[PBEsol] ZnSc2O4 spinel: bulk elastic modulus = 162 GPa
[PBE+D3] PbSnBr6 (space group R3): bulk elastic modulus = 13 GPa
[PBEsol] LaPbAlTiO6 (space group F-43m, #216): bulk elastic modulus = 197 GPa
[PBE+D3(BJ)] antimony tritelluride (Sb2Te3) (space group R-3m, #166): bulk elastic modulus = 40 GPa; vs experimental value: bulk modulus 44.8 GPa (single crystal)
[MACE-MPA-0 (machine-learned potential)] AlW7 (space group Cmmm, #65): bulk elastic modulus = 316 GPa
[PBE] rock-salt CrN (space group Fm-3m) (remark: not the ground state): bulk elastic modulus = 198 GPa; vs experimental value: bulk modulus 257 GPa (powder, 300 K, synchrotron X-ray diffraction in a large-volume press)
[MACE-MPA-0 (machine-learned potential)] MgAl2HfO6 (space group P-3m1, #164): bulk elastic modulus = 171 GPa
[BLYP] yttrium platinum bismuth (YPtBi) (space group F-43m, #216): bulk elastic modulus = 79 GPa
[MACE-MPA-0 (machine-learned potential)] CeNi4Pb (space group Cmmm): bulk elastic modulus = 106 GPa
[PET-OMAD-S (machine-learned potential)] Ti3Hg (space group Pm-3m): bulk elastic modulus = 120 GPa
[PBE+D3(BJ)] GeSSe (space group P3m1, #156): bulk elastic modulus = 40 GPa
[MACE-MPA-0 (machine-learned potential)] ordered Sn0.1Si0.4Ge0.5 (space group R3m, #160): bulk elastic modulus = 69 GPa
[MACE-MPA-0 (machine-learned potential)] Rb2PtH4 (space group I4/mmm): bulk elastic modulus = 20 GPa
[PBE] calcium titanium oxide (CaTiO3) (space group Pm-3m, #221): bulk elastic modulus = 177 GPa; vs experimental value: CaTiO3 (perovskite, Pnma): bulk modulus 177 GPa (adiabatic aggregate value)
[r2SCAN] L12 YIn3: bulk elastic modulus = 60 GPa
[PET-OMat-S (machine-learned potential)] MgMnSSe (space group Pmm2, #25) (remark: not the ground state): bulk elastic modulus = 51 GPa
[PBEsol] LuIn2Ga (space group P4/mmm): bulk elastic modulus = 68 GPa
[MACE-MPA-0 (machine-learned potential)] TiWMoSi6 (space group Fmm2): bulk elastic modulus = 222 GPa
[PET-MAD-S 1.6 (machine-learned potential)] CuSbN2 (space group I-42d, #122): bulk elastic modulus = 136 GPa
[PET-OMAD-S+D3(BJ) (machine-learned potential)] SnGeS2Se2 (space group Pm): bulk elastic modulus = 48 GPa
[PET-OMat-S (machine-learned potential)] CrAu7 (space group Fm-3m, #225): bulk elastic modulus = 85 GPa
[PET-OMat-S (machine-learned potential)] PbV2SnO6 (space group Fm-3m, #225): bulk elastic modulus = 165 GPa
[GFN1-xTB (tight binding)] GeSi4C5 (space group I-4m2): bulk elastic modulus = 197 GPa
[r2SCAN+rVV10] BP (space group P-6m2): bulk elastic modulus = 71 GPa; vs experimental value: BP (F-43m): bulk modulus 172 GPa